compound; symmetry; system; functional; remark; result; expt.
AlBr4Sb2Te2; P-1; -; r2SCAN+rVV10; -; "shear elastic modulus 4 GPa; Young's modulus E 12 GPa"; -
CaIn2Ni; Cmcm; -; r²SCAN; -; net spin moment 0.00 μB/atom; -
beta-O7P2Zn2; C2/m; (110) slab; r²SCAN; -; molecular H2 adsorption energy (DFT, r2SCAN) -0.12 eV; -
La3O18ReSi5Sr; P1; -; r²SCAN; -; volume 15.2 Å³/atom; -
tetragonal Mo5Si3; I4/mcm; (411) surface; r²SCAN; -; specific surface energy 2.58 J m⁻²; -
Ag8In3; P2_1/m; (10-6) slab; r²SCAN; -; electron work function 4.34 eV; -
Cd5SeS4; R3m; -; evGW0; -; calculated band gap 2.12 eV; -
CuGePS; R3m; neutral vacancy on the Cu sublattice, Cu-rich; r²SCAN; -; formation energy E_f 0.87 eV; -
Rh7Ru5; Cmmm; -; r²SCAN; -; net spin moment 0.00 μB/atom; -
AlO5Ti2; Cmcm; (110) slab; the study of adsorption in HSE06+D4 (starting from r2SCAN's structures); -; adsorption energy of hydrogen from HSE06 with the D4 dispersion correction 0.17 eV; -
orthorhombic O3PrV; -; -; r2SCAN+rVV10; 4f moments left out; net spin moment 0.00 μB/atom; -
weberite-type Ca2O7Sb2; -; (110) slab; HSE06, as a correction to r2SCAN; -; "electron affinity χ calculated with HSE06 4.13 eV; ionisation energy calculated with HSE06 7.98 eV"; -
corundum-type In2O3; R-3c; -; HSE06; -; calculated E_g (direct) 2.80 eV; In2O3 (Ia-3): optical gap = 3.75 eV (direct, undoped)
Cd3SiO5; P4/nmm; -; r²SCAN; -; "mass per unit volume 6.35 g/cm3; energy relative to the most stable decomposition products 1 meV per atom; cohesion energy 4.34 eV/atom"; -
Si2Ta3; P4/mbm; (201) slab; r²SCAN; -; electron work function 4.50 eV; -
Al3NiZr2; R-3m; (02-21) slab; r2SCAN+rVV10; -; specific surface energy 2.08 J m⁻²; -
Hf2Lu2O7; C2/m; Zn interstitial; the study of a defect (r2SCAN, against HSE06's band edges); -; "ΔE_f of the defect at midgap under optimal growth conditions for its formation 0.62 eV; formation energy of the interstitial with the Fermi level at midgap, referenced to the pure element 0.62 eV"; -
GdO3PdRb; C2/m; -; HSE06; -; "calculated E_g (direct) 2.70 eV; calculated band-gap energy (incl. SOC) 2.37 eV"; -
YIn3N4; Cm; -; DD-RSH-CAM with spin-orbit coupling; -; calculated band gap 1.40 eV; -
Al3BTa5; P6_3/mcm; (10-10) slab; PET-MAD, on structures that it relaxed and DFT didn't; on (10−10), next to Al and Ta; dissociative adsorption energy of H2O with fragments on neighboring sites, relaxed and evaluated with a machine-learned potential -2.22 eV; -
Mg2MnNb2O8; C2/c; -; HSE06; -; volume 11.4 Å³/atom; -
spinel MgS4Y2; -; -; HSE06; -; "calculated E_g (direct) 2.77 eV; calculated band-gap energy (incl. SOC) 2.73 eV"; MgS4Y2 (phase not stated): band gap = 2.38 eV (monoclinic)
pyrochlore In2O7Ru2; -; -; r²SCAN; the magnetic order is undecided; "largest atom-resolved magnetic moment 1.17 Bohr magnetons; magnetization 0.00 T"; -
PdScSi; Pnma; -; r²SCAN; -; volume 16.5 Å³/atom; -
WC-type MoN; -; -; r²SCAN; -; net spin moment 0.00 μB/atom; -
YTi7Nb8C16; P-1; -; r²SCAN; -; volume 11.0 Å³/atom; -
Ti2Ge3Si; C2221; interstitial Co; r²SCAN; -; "single-atom cobalt binding energy in the host -1.00 eV; partial atomic volume of a single added Co atom 17.0 Å^3; change in total magnetic moment of the cell on adding one Co atom 0.00 Bohr magnetons"; -
orthorhombic perovskite O3PbSr; -; -; G₀W₀@r2SCAN; -; one-shot GW band gap 1.63 eV; band gap = 1.76 eV (optical)
Al47RuSc16; I4/mmm; -; r²SCAN; -; bulk modulus 95 GPa; -
Cs2K2O5Te; P4_2/mnm; -; r²SCAN; -; volume 20.3 Å³/atom; volume = 20.13 Å³/atom (diffraction)
Ca7CuO48Pd8Te8; P-1; -; r2SCANh; the magnetic order is undecided; "largest atom-resolved magnetic moment 0.80 Bohr magnetons; magnetization 0.01 T"; -
Ga5InN6; P3m1; neutral vacancy on the Ga sublattice, Ga-rich; r²SCAN; -; formation energy E_f 6.50 eV; -